Computed values

At the r2SCAN level, CdCaGe in #189 shows a volume of 23 Å3/atom.

At the r2SCAN level, SnHfCd₂O₆ in #12 shows a volume of 12 Å3/atom.

According to PBE, NaCl-type thallium monoiodide has a volume of 45 Å3/atom. Measurements on TlI (Pm-3m) find a volume of 36.99 Å³/atom (diffraction).

According to PET-OMAD-S (machine-learned potential), Na2Mg5Sn3 in I4/mmm has a volume of 25 Å3/atom.

According to optB88-vdW, CuPt-ordered GaInSb₂ has a volume of 34 Å3/atom.

At the PBE level, BST 50/50 in #123 shows a volume of 13 Å3/atom.

According to LAK, alpha′-CoFe has a volume of 12 Å3/atom. In experiments on it, the volume is 11.66 Å³/atom (diffraction).

At the PBEsol level, SbS₂ in #15 shows a volume of 23 Å3/atom.

According to WC, RuO2 in P42/mnm has a volume of 10 Å3/atom. Measurements on it find a volume of 10.46 Å³/atom (diffraction).

According to SevenNet-0 (machine-learned potential), Bi₂Sn₂Au₃ in #8 (at 9 GPa) has a volume of 23 Å3/atom.

According to LDA, AuAg in R-3m has a volume of 16 Å3/atom.

At the PBEsol level, Ge2ZrTiO6 in R3m shows a volume of 13 Å3/atom.